Calculated properties

[SG4] Ta3B2 (P4/mbm): average volume per atom = 12.4 Å³ per atom
[WC] cubic Pb (Im-3m): average volume per atom = 29.9 Å³ per atom; vs expt.: Pb (Fm-3m): volume = 30.33 Å³/atom (diffraction)
[DFT (PBEsol)] orthorhombic AsGaRh2 (Pmc21): average volume per atom = 15.0 Å³ per atom
[DFT-LDA] trigonal CoCuNi2Sn4 (P3m1): average volume per atom = 16.5 Å³ per atom
[PET-MAD-S 1.6 (machine-learned potential)] tetragonal Al2Cu2Rh (P4/m), -1.5% biaxial strain in the (001) plane (remark: doubtful: it relaxed to a cell whose proportions differ from the given one's by over 8%): average volume per atom = 12.7 Å³ per atom
[rMS-RPBEl] orthorhombic ReSe4Zr (Cmmm): average volume per atom = 24.0 Å³ per atom
[SevenNet-l3i5+D3(BJ) (machine-learned potential)] triclinic C26H17F2NO4 (P-1): average volume per atom = 9.6 Å³ per atom; vs expt.: volume = 10.11 Å³/atom (173 K, diffraction)
[r2SCAN+rVV10] triclinic Pt2S5Se3Te2 (P1): average volume per atom = 22.9 Å³ per atom
[HSE06+D3] monoclinic GeS2Se2Sn (Cm): average volume per atom = 23.3 Å³ per atom
[CHGNet 0.3.0+D3(BJ) (machine-learned potential)] triclinic C12H11Cl3CoN6 (P-1), at 1 GPa: average volume per atom = 10.1 Å³ per atom; vs expt.: C12H11Cl3CoN6 (P-1) at ambient pressure: volume = 11.87 Å³/atom (100 K, diffraction)
[DFT (r2SCAN)] trigonal Al2LaLuO6 (P-3m1), at 15 GPa: average volume per atom = 11.5 Å³ per atom
[DFT (r2SCAN)] orthorhombic Br4Na2Zn (Cmmm), +2% biaxial strain in the (001) plane: average volume per atom = 28.6 Å³ per atom; vs expt.: unstrained Br4Na2Zn (Pnma): volume = 29.81 Å³/atom (diffraction)
[GFN1-xTB (tight binding)] rhombohedral As5BGa2In2 (R3m): average volume per atom = 22.7 Å³ per atom
[r2SCAN+rVV10] Cr3MnSe8 (R-3m), -1.5% biaxial strain in the (0001) plane: average volume per atom = 20.7 Å³ per atom
[DFT (r2SCAN)] Co3N (P6322), -1.5% biaxial strain in the (11-20) plane (remark: doubtful): average volume per atom = 9.4 Å³ per atom
[r2SCAN+rVV10] rhombohedral CCdCr2 (R3m): average volume per atom = 12.7 Å³ per atom